Mg30ZnFeO32 [P4/mmm], at 300 K by r²SCAN+U → median phonon mean free path for heat conduction 270 nm, v_median of heat-carrying phonons 5.9 km s⁻¹, median lifetime of the phonons responsible for heat conduction 47 ps
Sr4FeRuO8 [Cmmm], at 300 K by r²SCAN+U → median phonon mean free path for heat conduction 24 nm, v_median of heat-carrying phonons 3.3 km s⁻¹, median lifetime of the phonons responsible for heat conduction 7.8 ps
Na2GeO3 [Cmc21] by r2SCAN → theoretical Eg^dir 4.05 eV
Zr3N4 [Pnma] by r2SCAN → pressure coefficient of the highest-frequency mode 5.4 cm-1/GPa, Grueneisen coefficient of the highest-lying vibrational mode 1.36, minimum Grüneisen coefficient of vibrational modes with wavenumbers of at least 50 cm-1 -1.5, bulk modulus (K) 197 GPa; vs lab value: Zr3N4 (I-43d): bulk modulus 217 GPa (give or take 20, corrected for porosity, by picosecond laser ultrasonics, on a porous, oxygen-bearing polycrystal)
Mg2SnO4 [P4122] by HSE06 → ion-clamped dielectric constant 3.16, refr. index 1.78, birefringence magnitude 0.001, normal-incidence reflectance below the band gap 0.078, optical polarizability 8.05 Å³ per formula unit
MgHgTe2 [Pmn21], holes by HSE06 + spin-orbit coupling → Seebeck coefficient α for a doping density of 1e+18/cm³ at 600 K 567 uV/K, Seebeck coefficient α for a doping density of 1e+19/cm³ at 600 K 371 uV/K, Seebeck coefficient α for a doping density of 1e+20/cm³ at 600 K 191 uV/K, Seebeck coefficient α for a doping density of 1e+21/cm³ at 600 K 52 uV/K
AcSI [R-3m] by r²SCAN+rVV10 (remark: without LO-TO splitting) → highest optical phonon frequency at Γ 247 cm^-1
AgZnPS4 [Pna21] by r2SCAN → theoretical Eg^dir 2.71 eV; vs lab value: band gap 2.76 eV (powder, optical gap)